DFT results

compound	symmetry	system	theory	remark	result	experiment
HfNbC₂	I4₁/amd	-	LDA	-	density of states N(E) averaged over approximately E_F ± 0.2 eV 0.268 states/eV per atom	-
In₂AlAsSb₂	I4̄m2	-	r²SCAN	-	a-axis length 4.439 Å; lattice constant c 18.87 Å; ρ 5.138 g cm⁻³; mean nearest-neighbour distance 2.677 Å	-
Ba₂MgWSe₆	Fm3̄m	-	HSE	-	theoretical electronic band gap 0.00 eV	-
ε-zirconium dihydride	I4/mmm	at 8 GPa	r²SCAN	-	ρ_ab (phonon-limited, 300 K) 11.67 uOhm cm; c-axis resistivity due to electron-phonon scattering at room temperature 11.48 uOhm cm; λ 0.191; electron mean free path at room temperature 17.90 nm	-
NiAs-type AuSn	-	at 6 GPa	r²SCAN	-	density of states N(E) averaged over approximately E_F ± 0.2 eV 0.302 states/eV per atom; mean Fermi velocity ⟨v_F⟩ 12.09 10⁵ m/s	-
rock-salt MgS	Fm-3m	-	GW (G0W0@PBE)	-	theoretical lowest direct band-gap energy E_dir 5.264 eV	-
nickeline (NiAs)	P63/mmc	-2% biaxial strain in the (0001) plane	GGA-PBEsol	-	a-axis length 3.528 Å; lattice constant c 5.041 Å; ρ 8.165 g cm⁻³; mean nearest-neighbour distance 2.395 Å; shortest Ni–neighbor distance in the first coordination shell 2.395 Å; longest Ni bond length in the first coordination shell 2.521 Å	unstrained NiAs (NiAs type, P63/mmc): a = 3.61, c = 5.03 Å (composition may deviate from nominal); unstrained NiAs (niccolite, hexagonal, P63/mmc): density = 7.77 g/cm³
ordered Rb₀.₂₅Na₀.₇₅Br	Pm3̄m	-	PET-OMAD-S (machine-learned potential)	-	Voigt–Reuss–Hill shear modulus 9.80 GPa; Hill-averaged Young's modulus 25.09 GPa; maximum phonon frequency at Γ (simulation cell) 162.8 cm-1; formation energy referenced to the Fm3̄m phases of NaBr and RbBr 67.91 meV per atom; Poisson's ratio ν_H in the Hill approximation 0.281; aggregate compressional wave velocity V_P 3.175 km/s	-
fluorite-type LuH2	Fm-3m	at 2 GPa	r²SCAN	-	λ 0.326; electron mean free path at room temperature 10.38 nm	-
Pt2Si	I4/mmm	+3% biaxial strain in the (001) plane	r²SCAN	-	volume per atom 15.4 Å3/atom	unstrained Pt2Si (I4/mmm): volume = 15.49 Å³/atom (diffraction)
fcc calcium	-	at 3 GPa	PET-OMAD-S (machine-learned potential)	-	aggregate compressional wave velocity V_P 4.551 km/s; isotropic aggregate V_S 2.306 km/s; Debye temperature from elastic wave velocities 234.8 K	Ca (fcc (A1), Fm-3m) at ambient pressure: longitudinal speed of sound = 4180 m/s (348 K); Ca (fcc, Fm-3m) at ambient pressure: Debye temperature = 230 K (298 K, calorimetric); Ca (α (Cu type, fcc), Fm-3m) at ambient pressure: transverse speed of sound = 2210 m/s
hexagonal lanthanum oxide	P3̄m1	-	r²SCAN	doubtful: it includes the strain energy of another functional's geometry	formation energy per atom -3.75 eV/atom	formation enthalpy = -1793.7 kJ/mol (A-type hexagonal)